CoCu in Pm-3m by LDA → formation energy 0.27 eV per atom
orthorhombic Nb3B4 in Immm, #71 by optB88-vdW → near-Fermi-level density of states (DOS, window half-width ≈ 0.2 eV) 0.297 states/eV per atom
triclinic C4H12Br6O4Ta2 in P-1, #2, -4.5% equibiaxial strain in (001) by HSE06+D3 → mean atomic volume 14.3 A^3/atom [measured: unstrained C4H12Br6O4Ta2 (P-1): volume = 14.38 Å³/atom (100 K, diffraction)]
monoclinic Ti5Co2 in C2/c, #15 by LDA (remark: doubtful: the average over energy may be far from the value at the Fermi level itself, and can even change the other way) → near-Fermi-level density of states (DOS, window half-width ≈ 0.4 eV) 1.093 states/eV per atom
orthorhombic BaCuZn2 in Cmcm, #63, +2% equibiaxial strain in (100) by PBEsol (remark: doubtful: the average over energy may be far from the value at the Fermi level itself, and can even change the other way) → near-Fermi-level density of states (DOS, window half-width ≈ 0.2 eV) 0.468 states/eV per atom
Mn3Co2 in C2/c by LDA → near-Fermi-level density of states (DOS, window half-width ≈ 0.2 eV) 1.364 states/eV per atom
orthorhombic Ti2Pt3Ni3 in Pmmm, #47, -0.5% uniaxial strain parallel to [010] by EAM (force field) → mean atomic volume 13.7 A^3/atom
tetragonal MgPt5Al4 in P4/mmm, #123 by PBEsol → mean atomic volume 14.6 A^3/atom